Formula  Space group  lab value  Method  Volume [Å³/atom]
HgCuLi₂F₈  #12  -  r²SCAN  12
LaCu2Zn3  P6/mmm  -  r²SCAN  17
In₇Cu₂Sr₃  #166  -  r²SCAN  26
Na2CeCl5  Cmcm  -  r2SCAN+U  32
Rh₂LaAs₂  #129  -  r²SCAN  19
Al₃GaIr₂Sc₂  #8  -  r²SCAN  17
CeNaP₄O₁₂  #14  -  r2SCAN+U  13
LiMnInCl6  P42nm  -  r2SCAN+U  23
Ga₃O₃N  #6  -  r²SCAN  13
Pd₃AgTe₆  #146  -  r2SCAN+rVV10  25
Au₄Ni₃  #139  -  r²SCAN  15
C₂₀H₂₈CuNa₂O₂₆  #12  -  r2SCAN+rVV10  9
UNaBr₅  #15  -  r2SCAN+U  37
C₃₀H₄₆  #2  volume 7.95 Å³/atom (100 K, diffraction)  r2SCAN+rVV10  8
SnCdCaCl₆  #163  -  r2SCAN+rVV10  27
α-lithium metaborate  -  volume 9.26 Å³/atom (diffraction)  r²SCAN  9